Calculated properties

1. CuPt-ordered InGaAs2 [R3m]: DFT (PBEsol) volume per atom 25.5 A^3/atom
2. A15 Ti3Hg [Pm-3n, no. 223]: DFT (PBE) volume per atom 17.5 A^3/atom; vs experiment: volume = 17.44 Å³/atom (diffraction)
3. monoclinic ordered In0.5Al0.5N [Cm, no. 8], +2.4% isotropic strain within the (100) plane: DFT (r2SCAN) strain-induced change in total energy 14.92 meV per atom, mean in-plane stress (negative in compression) 7.624 GPa
4. Mo4SSe6Te [Pm], +1.5% uniaxial strain along [010]: GFN1-xTB (tight binding) (remark: doubtful: it relaxed to a cell whose proportions differ from the given one's by over 8%) strain-induced change in total energy 1.632 meV per atom, longitudinal stress in uniaxial tension (+) or compression (−) 1.717 GPa
5. monoclinic Pb3Ti2SnO9 [Pm, no. 6], +1.6% [010] uniaxial strain, lateral dimensions fixed: DFT (PBE) (remark: doubtful) mh* (harmonic average over directions) 0.714 m_e
6. CsCl-type nickel monoaluminide, -2.4% [001] uniaxial strain: DFT (PBE) volumetric mass density 5.903 g/cc, average nearest-neighbor distance 2.502 Å, shortest Ni–neighbor distance in the first coordination shell 2.502 Å, longest Ni bond length in the first coordination shell 2.502 Å, avg. transverse strain εT 0.997 %; vs experiment: unstrained NiAl (Pm-3m): density = 5.9 g/cm³ (298 K)
7. LaCrGe3 [P63/mmc]: WC computed bandgap 0.00 eV; vs experiment: band gap = 0 eV (hexagonal, metallic, no gap)
8. tetragonal Li2MgI4 [P-42m, no. 111]: DFT (PBE) (remark: doubtful) mh* (harmonic average over directions) 1.039 m_e